r²SCAN gives MgGa2SnN4 (I-42m, tetragonal) a formation energy per atom of -0.53 eV atom⁻¹.
PBE0 gives MgTiF6 (magnesium hexafluorotitanate) (Fm-3m, cubic) a formation energy per atom of -3.68 eV atom⁻¹.
r²SCAN predicts that La5Ni4Cu2In11 (Cmmm) has a V/N of 22.3 Å3/atom.
r²SCAN predicts that Nd2Co3Al9 (Cmcm) has a phonon-limited resistivity at room temperature along the most conductive direction (r2SCAN) of 37.51 μΩ cm.
r²SCAN predicts that Sc2V3O8 (C2/m, monoclinic) has a formation energy per atom of -3.14 eV atom⁻¹.
PBEsol gives Ti3Zn2Ga(001) (Cmmm, orthorhombic) an E_surf of 2.17 J/m².
an optimally tuned hybrid (PBE-based, with a spin-orbit correction) predicts that β-lithium gallate has a theoretical lowest direct band gap minus fundamental band gap from the optimally tuned hybrid of 0.00 eV.
r2SCAN+rVV10 predicts that tetradymite (Bi2Te2S) (R-3m) has an ε(0) of 59.8.
r²SCAN predicts that MgCd4S5 (I-4, tetragonal) has a r2SCAN phonon thermal conductivity in the a direction at room temperature from Boltzmann transport theory of 8.31 W/(m K), a b-axis κ_l at room temperature obtained by solving the BTE with the r²SCAN functional of 8.31 W/(m K), a phonon thermal conductivity along the c axis at room temperature from r2SCAN Boltzmann transport calculations of 6.84 W/(m K), a r2SCAN BTE mean free path Λ_50 at 50% thermal conductivity accumulation at room temperature of 228.2 nm, a r2SCAN-BTE orientationally averaged lattice thermal conductivity at room temperature in the isotopically pure limit of 7.99 W/(m K) and a four-phonon scattering rate of heat-carrying phonons normalized to their total rate at room temperature (Boltzmann equation, r2SCAN functional) of 19.0 %.
PBEsol predicts that ZrNbTc (I4mm, tetragonal) has a room-temperature resistivity of 9.7 μΩ cm.
r²SCAN predicts that Ag2HgGeTeS3 (Cm, monoclinic) has a r2SCAN electron-phonon coupling constant λ at a doping of 0.1 holes per atom of 0.30, a r2SCAN ω_ln for hole doping of 0.1 per atom of 8.1 meV, a T_c (anisotropic, r2SCAN, 0.1 holes/atom) of 0.0 K and a r2SCAN T_c for p-type doping of 0.1 holes per atom of 0.0 K.
r²SCAN gives Mg6Cu16Si7(111) (Fm-3m, cubic) an E_surf of 1.20 J/m².
r2SCAN+rVV10 predicts that Cu2MgSiTe4(102) (I-42m, tetragonal) has an E_surf of 0.52 J/m².
r2SCAN, quasi-harmonic to first order gives wurtzite-derived magnesium germanium nitride a direction-averaged linear expansion coefficient α_L(300 K) computed with the r2SCAN functional of 4.3 ppm/K, an average linear thermal expansion coefficient from 300 to 1000 K calculated with r2SCAN of 6.0 ppm/K, an average Grüneisen parameter at room temperature (r2SCAN) of 0.84 and a thermal pressure coefficient αK_T at room temperature calculated with r²SCAN of 2.01 MPa/K.
r²SCAN gives the (110) surface of NdB6 (Pm-3m) an E_surf of 1.84 J/m².
r²SCAN predicts that PbSeO4 (lead selenate) (P21/c, monoclinic) has a V/N of 15.1 Å3/atom. As measured, it has a volume of 14.95 Å³/atom (diffraction).
AMSET without the carriers' screening of phonons (r2SCAN's bands fitted to HSE06's, with spin-orbit coupling) gives Zn2Ge3O8 (P4332, cubic) a Fröhlich scattering fraction for electrons in the impurity-free crystal at 900 K of 98 %, a thermoelectric power factor (PF) anisotropy ratio, best/worst axis, with electron doping optimised for the best axis (AMSET, T = 900 K) of 1.0, a maximum n-type power factor along the best axis at 900 K (AMSET) of 2.9 μW/(cm K²), a σ (AMSET, n_e = 10¹⁹ cm⁻³, T = 900 K) of 24 S/cm and an AMSET-calculated mobility at 900 K for an electron concentration of 10¹⁹ cm⁻³ of 15 cm2/V·s.
r²SCAN gives LaRhGa6 (P4/mmm, tetragonal) a shear modulus of 40 GPa and a Young's modulus E of 106 GPa.
HSE06 gives Ac3BiO7 (Cmcm, orthorhombic) (temperature: 300) a κ_L along c at room temperature (HSE06, phonon BTE) of 3.00 W/(m K).
r²SCAN predicts that MoRh2(013) (Pnma, orthorhombic) has an E_surf of 2.91 J/m².
r²SCAN predicts that SrCu2Ga (Fm-3m, cubic) has a ρ of 6.27 g/cm³, a ΔE vs. competing phases of 372 meV/atom, an atomisation energy per atom of 3.01 eV atom⁻¹ and a D(E_F) of 0.61 per eV per atom.
r2SCAN+rVV10 predicts that K2Li2Te5 (Cmcm) has a net magnetic moment μ of 0.00 μB/atom.
HSE06 gives MoO3-II (P21/m) a theoretical smallest valence-to-conduction band separation at the same k-point of 4.26 eV. In the lab, MoO3 (orthorhombic alpha-MoO3, Pnma) shows a smallest direct gap of 3.2 eV (nanostructure, diffuse reflectance spectroscopy).
HSE06 gives monoclinic rubidium tantalate a theoretical smallest valence-to-conduction band separation at the same k-point of 5.27 eV.
Boltzmann equation in the hybrid HSE06 predicts that CdSiN2 (Pna21) has a HSE06 coherence fraction κ_C/(κ_P + κ_C) at room temperature of 0.94 %, a lattice thermal conductivity anisotropy ratio κ_max/κ_min at room temperature (BTE, HSE06) of 1.19, a lattice thermal conductivity along the least conductive direction at room temperature (BTE, HSE06) of 25.27 W/(m K), a HSE06 average phonon linewidth-to-frequency ratio at room temperature of 0.8 % and a mean phonon thermal conductivity at room temperature from Boltzmann transport with the HSE06 hybrid functional of 27.83 W/(m K).
HSE06 predicts that NaMg4P3 (R-3m) has a theoretical smallest valence-to-conduction band separation at the same k-point of 2.31 eV.
r²SCAN gives trirutile Ta2VO6 a formation energy per atom of -2.97 eV atom⁻¹.
r²SCAN gives TiFe14Si (Cmmm, orthorhombic) a K_0 of 169 GPa.
r²SCAN gives LiTi4N4 (I4/m, tetragonal) an rms electron velocity at the Fermi level of 4.78 10⁵ m/s, an a-axis plasma frequency of 3.58 eV, a plasma frequency along the b axis of 3.58 eV and an intraband plasma frequency for c-axis polarisation of 5.82 eV.
r2SCAN with independent particles and HSE06's gap gives MgZnSe2 (Pmn21, orthorhombic) an Abbe no. of 12.9, a polarization-dependent absorption edge shift of 0.05 eV and an ε_∞ (IPA) of 5.12.
r²SCAN gives CdZn2Te3 (Cc, monoclinic) a formation energy per atom of -0.56 eV atom⁻¹.
HSE06 predicts that CuAl2Se3I (Cm, monoclinic) has a V/N of 25.7 Å3/atom.